Simulation summary

r2SCAN meta-GGA predicts that a (20$\bar{2}$1)-oriented surface of rhenium gold bismuth antimonide ReAu$_5$Bi$_3$Sb$_9$ (P$\bar{3}$, trigonal) has an electron work function of 4.38 eV.

an estimate of Ce³⁺'s light (PBEsol ΔSCF and a learned potential's force constants, scaled to measurement) gives tricalcium silicate (P4/ncc, tetragonal) an estimated photon energy of 5d → 4f emission from trivalent cerium of 2.83 eV.

the study of a defect (r2SCAN, against HSE06's band edges) gives a H interstitial defect in magnesium zinc sulfide Mg$_3$ZnS$_4$ (P$\bar{4}$3m, cubic) a defect formation energy E$_f$ (E$_F$ at midgap, most favorable chemical potentials) of 1.71 eV.

DD-RSH-CAM predicts that magnesium boron nitride (P6$_3$/mmc, hexagonal) has a calculated lowest direct band-to-band transition energy minus band gap in DD-RSH-CAM of 0.00 eV.

r2SCAN meta-GGA gives a (001)-oriented surface of potassium amide (P2$_1$/m, monoclinic) a specific surface energy of 0.10 J/m².

r2SCAN meta-GGA gives CsTa2WTeSe3S2 (Amm2) a formation energy per atom of -1.01 eV atom⁻¹.

r2SCAN+rVV10 predicts that the aluminum telluride Al$_2$Te$_5$ (C2/c, monoclinic) has a formation energy per atom of -0.37 eV atom⁻¹.

r2SCAN+rVV10 gives the mercury gallium fluoride Hg$_3$GaF$_6$ (R$\bar{3}$m, rhombohedral) a vertical energy gap from the conduction band edge to the next band up of 0.47 eV, a minimum VB1–VB2 splitting over states near the VBM of 0.07 eV, a m$_h$* along the lightest direction of 1.31 m0, a largest principal effective mass of holes of 7.43 m0, a depth of the highest opposite-spin valence state below the valence band maximum of 0.00 eV and a VB1–VB2 splitting at the VBM of 0.74 eV.

HSE06 hybrid DFT predicts that Cs3YF6 (Ia-3) has a calculated VBM–CBM gap of 7.18 eV.

HSE06 hybrid DFT gives Ca$_5$Sb$_4$O$_{15}$ (P$\bar{3}$c1, trigonal) a calculated min. direct gap of 3.18 eV, a mass density of 5.20 g/cm³ and an energy relative to the most stable decomposition products of 83 meV/atom.

r2SCAN meta-GGA gives the barium hafnium nitride Ba$_4$HfN$_4$ (P$\bar{1}$, triclinic) a magnetic moment per atom of 0.00 Bohr magnetons per atom.

r2SCAN meta-GGA predicts that a (001)-oriented surface of chromium niobium selenide CrNb$_5$Se$_8$ (Pm, monoclinic) has a specific surface energy of 0.37 J/m².

r2SCAN meta-GGA predicts that W$_2$TeSe$_3$ (R3m, rhombohedral) has a volume per atom of 23.3 Å³/atom.

r2SCAN+U gives the thallium iron molybdenum oxide TlFe$_7$Mo$_{12}$O$_{48}$ (P1, triclinic) a volume per atom of 16.6 Å³/atom.

r2SCAN+U+rVV10 gives the (201) surface of CuMgO2 (Cmme) an ionization potential (IP) of 5.00 eV.

HSE06 hybrid DFT gives La$_{24}$V$_7$O$_{45}$(BO$_3$) (Pm, monoclinic) a volume per atom of 15.9 Å³/atom.